Computed values

| crystal | symmetry | system | experiment | theory | volume [Å³/atom] |
|---|---|---|---|---|---|
| In₃AsS₂ | Immm | - | - | DFT-LDA | 21.4 |
| Cu₃PS₄ | Pmn2₁ | under biaxial strain of -1% in the (010) plane | unstrained Cu3PS4 (Pmn21): volume 17.52 Å³/atom (diffraction) | DFT (PBEsol) | 16.5 |